Calculated properties

- cubic Ag₂O (Pn3̄m, No. 224), F atom occupying an O lattice site, on 1 of 8 sublattice sites: DFT (PBEsol) lattice constant a 4.752 Å, mean distance from the doped site to its 4 nearest neighbours 2.198 Å, change in volume per atom 3.124 %
- YSeH (P6̄m2, No. 187), Zr atom occupying an Y lattice site, +0.5% biaxial strain in the (0001) plane (indexed on the ordered cell), 1 in 8: DFT (PBE) lattice constant a 3.863 Å, lattice constant c 3.864 Å, mean distance from the doped site to its 3 nearest neighbours 2.066 Å, change in volume per atom -1.150 %
- ScGa2AlO6 (R3): DFT (PBE) lattice constant a 5.072 Å, lattice constant c 13.71 Å
- In2GaAlO6 (P-6m2): DFT (PBEsol) lattice constant a 3.293 Å, lattice constant c 11.98 Å
- HfWN₂ (P6̄m2, No. 187): DFT (PBE) lattice constant a 3.654 Å, lattice constant c 4.401 Å, density 12.74 g/cm³, mean distance to the nearest neighbour 2.109 Å, shortest distance between two atoms 2.109 Å
- rutile SnO₂, Fe atom occupying a Sn lattice site, on 1 of 8 sublattice sites: DFT (PBE) lattice constant a 4.797 Å, lattice constant c 3.197 Å, mean distance from the doped site to its 6 nearest neighbours 1.956 Å, change in volume per atom -2.806 %
- spinel MgCo₂O₄: r2SCAN meta-GGA lattice constant a 8.081 Å; vs lab value: a = 8.13 Å (H1_1 (spinel type), diffraction)
- Cr₂Tl (I4/mmm, No. 139): DFT (PBEsol) lattice constant a 3.033 Å, lattice constant c 9.548 Å
- InSbSe₃ (R3m, No. 160): PBE+D3(BJ) lattice constant a 4.004 Å, lattice constant c 27.61 Å, density 6.152 g/cm³, mean distance to the nearest neighbour 2.764 Å, mean spacing of the layers 9.204 Å; vs lab value: InSbSe3 (α, orthorhombic): density = 6.11 g/cm³ (calculated from lattice parameters)
- TaWMo₂S₈ (P6̄m2, No. 187): PBE+D3(BJ) lattice constant a 3.189 Å, lattice constant c 24.06 Å
- MoTe2 (P21/m): r²SCAN+D3(BJ) lattice constant a 6.328 Å, lattice constant b 3.502 Å, lattice constant c 13.91 Å, β of the conventional cell 92.84 °; vs lab value: a = 6.335, b = 3.471, c = 13.853 Å (monoclinic 1T', powder, 300 K, X-ray pair distribution function refinement, on the paper's own axes)
- ordered NiSi₀.₅Ge₀.₅ (Pmc2₁, No. 26): DFT (PBE) lattice constant a 3.450 Å, lattice constant b 5.733 Å, lattice constant c 5.251 Å, density 6.974 g/cm³, mean distance to the nearest neighbour 2.318 Å, shortest distance between two atoms 2.290 Å
- GaSb, Sn atom occupying a Ga lattice site, on 1 of 16 sublattice sites: DFT (PBEsol) lattice constant a 6.163 Å, mean distance from the doped site to its 4 nearest neighbours 2.827 Å, change in volume per atom 2.395 %
- CuHf2Sb3 (P-4m2), Zn substituting for Cu, 1 in 4: DFT (PBE) lattice constant a 3.926 Å, lattice constant c 8.590 Å, mean distance from the doped site to its 8 nearest neighbours 2.906 Å, change in volume per atom 0.488 %
- ordered NbAs₀.₅P₀.₅ (P1, No. 1), Mo atom occupying a Nb lattice site (site 2 of 4), on 1 of 12 sublattice sites: r2SCAN meta-GGA lattice constant a 3.382 Å, lattice constant b 6.251 Å, lattice constant c 6.801 Å, mean distance from the doped site to its 6 nearest neighbours 2.551 Å, change in volume per atom -0.872 %
- HfZrSi₂O₈ (I4̄, No. 82), Cl atom occupying an O lattice site (site 1 of 2), on 1 of 16 sublattice sites: DFT (PBEsol) lattice constant a 4.826 Å, lattice constant c 10.51 Å, mean distance from the doped site to its nearest neighbour 2.261 Å, change in volume per atom 5.201 %
- RuNbO₄ (Cmmm, No. 65): DFT (PBEsol) lattice constant a 6.494 Å, lattice constant b 6.596 Å, lattice constant c 3.093 Å, density 6.465 g/cm³, mean distance to the nearest neighbour 1.997 Å, shortest distance between two atoms 1.991 Å
- PbGe (F-43m), Bi substituting for Pb, 6.25% Bi: r2SCAN meta-GGA lattice constant a 6.359 Å, mean distance from the doped site to its 4 nearest neighbours 2.796 Å, change in volume per atom 0.679 %
- Ga4TeSe2S (P3m1): PBE+D3(BJ) lattice constant a 3.818 Å, lattice constant c 15.98 Å
- ordered In₀.₅Ga₀.₅N (Cm, No. 8), Cd atom occupying a Ga lattice site (site 1 of 3), Cd doping level: 11.1%: DFT (PBEsol) lattice constant a 12.47 Å, lattice constant b 3.374 Å, lattice constant c 8.033 Å, mean distance from the doped site to its 4 nearest neighbours 2.217 Å, change in volume per atom 1.800 %
- O'3-NaNiO2 (C2/m): DFT (PBEsol) lattice constant a 5.355 Å, lattice constant b 2.831 Å, lattice constant c 5.518 Å, β of the conventional cell 110.8 °; vs lab value: a = 5.319, b = 2.845, c = 5.583 Å (Rietveld refinement of powder X-ray and neutron diffraction, on the paper's own axes)
- zinc-blende GaBi (F4̄3m, No. 216), Se atom occupying a Bi lattice site, Se doping level: 6.25%: DFT (PBE) lattice constant a 6.432 Å, mean distance from the doped site to its 4 nearest neighbours 2.682 Å, change in volume per atom -1.019 %
- WTe2 (Pmn21): PBE+D3(BJ) lattice constant a 3.488 Å, lattice constant b 6.264 Å, lattice constant c 13.60 Å, density 9.813 g/cm³, mean distance to the nearest neighbour 2.746 Å, mean spacing of the layers 6.801 Å; vs lab value: a = 3.496, b = 6.282, c = 14.073 Å (orthorhombic Td, earlier experimental lattice parameter, on the paper's own axes), density = 9.51 g/cm³ (orthorhombic)
- Ga₂AlP₃ (C222, No. 21): DFT (PBE) lattice constant a 5.509 Å, lattice constant b 16.50 Å, lattice constant c 5.507 Å
- Si3GeSn2 (P3m1): DFT (PBE) lattice constant a 4.178 Å, lattice constant c 10.29 Å, density 4.208 g/cm³, mean distance to the nearest neighbour 2.505 Å, shortest distance between two atoms other than H 2.409 Å
- rock-salt HfN: DFT (PBEsol) lattice constant a 4.491 Å, density 14.12 g/cm³, mean distance to the nearest neighbour 2.245 Å, mean distance from N to its 6 nearest neighbours 2.245 Å; vs lab value: a = 4.525 Å (rock-salt), density = 14 g/cm³
- Ga₃P₂Sb (P3m1, No. 156), Cd atom occupying a Ga lattice site (site 3 of 6), Cd doping level: 5.56%: DFT (PBE) lattice constant a 4.035 Å, lattice constant c 20.30 Å, mean distance from the doped site to its 4 nearest neighbours 2.579 Å, change in volume per atom 0.568 %
- TiCrN2 (P4/mmm), Mo substituting for Cr, 25% Mo: DFT (PBEsol) lattice constant a 2.950 Å, lattice constant c 4.170 Å, mean distance from the doped site to its 6 nearest neighbours 2.138 Å, change in volume per atom 1.597 %
- CdZn₃S₃Se (Pm, No. 6), at a (001) biaxial strain of +1%, indices referred to the ordered structure's axes: DFT (PBEsol) lattice constant a 6.501 Å, lattice constant b 3.942 Å, lattice constant c 6.729 Å
- ordered In₀.₅Ga₀.₅Te, Zn atom occupying a Ga lattice site in a sheet, on 1 of 9 sublattice sites: DFT (PBE) lattice constant a 4.273 Å, height between the outermost atoms 5.341 Å, mean distance from the doped site to its 4 nearest neighbours 2.692 Å, change in area per atom 0.785 %
- Ge7Si (R3m), Al substituting for Ge (site 3 of 7), 1 in 28: r2SCAN meta-GGA lattice constant a 3.987 Å, lattice constant c 39.20 Å, mean distance from the doped site to its 4 nearest neighbours 2.444 Å, change in volume per atom 0.279 %
- Cs₂RbTaO₈ (I4̄2m, No. 121), F atom occupying an O lattice site (7-fold site), on 1 of 16 sublattice sites: DFT-LDA lattice constant a 7.182 Å, lattice constant c 7.945 Å, mean distance from the doped site to its nearest neighbour 2.028 Å, change in volume per atom 2.381 %